Computed values

Calculations on Ti2Pt2S7Se (Cm) with PET-OMat-S (machine-learned potential) (remark: without LO-TO splitting) yield a highest-frequency Γ mode without LO–TO splitting of 407 cm^-1. With r2SCAN, we obtain for a sheet of Ta3NbS8 (+1% biaxial strain in its plane) (remark: without LO-TO splitting) a highest-frequency Γ mode without LO–TO splitting of 396 cm^-1. With PET-OMat-S (machine-learned potential), we obtain for ZrC (zirconium carbide) (P6_3/mmc) (at 5 GPa) (remark: without LO-TO splitting) a highest-frequency Γ mode without LO–TO splitting of 612 cm^-1. Calculations on W2Co3Ag (R-3m) with MACE-MPA-0 (machine-learned potential) (remark: without LO-TO splitting) yield a highest-frequency Γ mode without LO–TO splitting of 378 cm^-1. With r2SCAN, we obtain for MgZnO2 (P-3m1) (+2.4% strain along [11-20], no Poisson relaxation) (remark: without LO-TO splitting) a highest-frequency Γ mode without LO–TO splitting of 648 cm^-1. With SevenNet-0 (machine-learned potential), we obtain for Ga3PSb2 (I-4m2) (cell parameters taken from In3PSb2) (remark: without LO-TO splitting) a highest-frequency Γ mode without LO–TO splitting of 227 cm^-1. With PBE+D3(BJ), we obtain for WSTe (R3m) (under biaxial strain of +1% in the (0001) plane, other dimensions fixed) (remark: without LO-TO splitting) a highest-frequency Γ mode without LO–TO splitting of 388 cm^-1. With PBEsol, we obtain for K2TaNbO6 (Amm2) (remark: without LO-TO splitting) a highest-frequency Γ mode without LO–TO splitting of 870 cm^-1. With PBE, we obtain for α-lithium oxide (under biaxial strain of +2% in the (111) plane, other dimensions fixed) (remark: without LO-TO splitting) a highest-frequency Γ mode without LO–TO splitting of 508 cm^-1. When unstrained Li2O (antifluorite, Fm-3m) is measured, the highest zone-centre phonon is 520 cm⁻¹ (powder, Raman spectroscopy). Calculations on a 2D sheet of Bi2Te3 (bismuth telluride) (in-plane strain: +2%, biaxial) with SevenNet-l3i5 (machine-learned potential) (remark: without LO-TO splitting) yield a highest-frequency Γ mode without LO–TO splitting of 135 cm^-1. With SevenNet-0 (machine-learned potential), we obtain for NiMo2 (Fm-3m) (remark: without LO-TO splitting) a highest-frequency Γ mode without LO–TO splitting of 203 cm^-1. Calculations on KTaO3 (potassium tantalate) (Pm-3m) (-1% (001) biaxial strain) with SevenNet-l3i5 (machine-learned potential) (remark: without LO-TO splitting) yield a highest-frequency Γ mode without LO–TO splitting of 541 cm^-1. Measurements on unstrained KTaO3 (Pm-3m) find a highest zone-centre phonon of 543 cm⁻¹ (powder, 300 K, infrared reflectivity). Calculations on Ga2TeSe (P-6m2) with PET-OMAD-S+D3(BJ) (machine-learned potential) (remark: without LO-TO splitting) yield a highest-frequency Γ mode without LO–TO splitting of 298 cm^-1. Calculations on YbSi (Cmcm) (+1.6% strain along [100], no Poisson relaxation) with MACE-MPA-0 (machine-learned potential) (remark: without LO-TO splitting) yield a highest-frequency Γ mode without LO–TO splitting of 357 cm^-1. With PBEsol, we obtain for HfNbN2 (P-6m2) (remark: without LO-TO splitting) a highest-frequency Γ mode without LO–TO splitting of 652 cm^-1. Calculations on CdHg4S5 (R3m) with SevenNet-0 (machine-learned potential) (remark: without LO-TO splitting) yield a highest-frequency Γ mode without LO–TO splitting of 266 cm^-1. Calculations on rocksalt barium sulfide (Fm-3m) with PW91 (remark: without LO-TO splitting) yield a highest-frequency Γ mode without LO–TO splitting of 139 cm^-1. Measurements on it find a highest zone-centre phonon of 150 cm⁻¹ (infrared reflection TO mode). With PBEsol, we obtain for half-Heusler MgCuBi (F-43m) (remark: without LO-TO splitting) a highest-frequency Γ mode without LO–TO splitting of 196 cm^-1. With PBEsol, we obtain for a 2D sheet of HfSeO (remark: without LO-TO splitting) a highest-frequency Γ mode without LO–TO splitting of 454 cm^-1. With PBEsol, we obtain for Ga2Al2PSb3 (Pm) (+0.75% (001) biaxial strain) (remark: without LO-TO splitting) a highest-frequency Γ mode without LO–TO splitting of 391 cm^-1. With PET-OMAD-S (machine-learned potential), we obtain for YScGaN3 (P3m1) (remark: without LO-TO splitting) a highest-frequency Γ mode without LO–TO splitting of 627 cm^-1. With LDA, we obtain for TlAl2P3 (I-4m2) (remark: without LO-TO splitting) a highest-frequency Γ mode without LO–TO splitting of 434 cm^-1. With PBEsol, we obtain for TiGeO4 (Cmmm) (remark: without LO-TO splitting) a highest-frequency Γ mode without LO–TO splitting of 799 cm^-1. With GFN1-xTB (tight binding), we obtain for γ-copper(I) bromide (F-43m) (under biaxial strain of +2% in the (111) plane, other dimensions fixed) (remark: without LO-TO splitting) a highest-frequency Γ mode without LO–TO splitting of 156 cm^-1. In the lab, unstrained CuBr (F-43m) shows a highest zone-centre phonon of 135 cm⁻¹ (77 K, inelastic neutron scattering).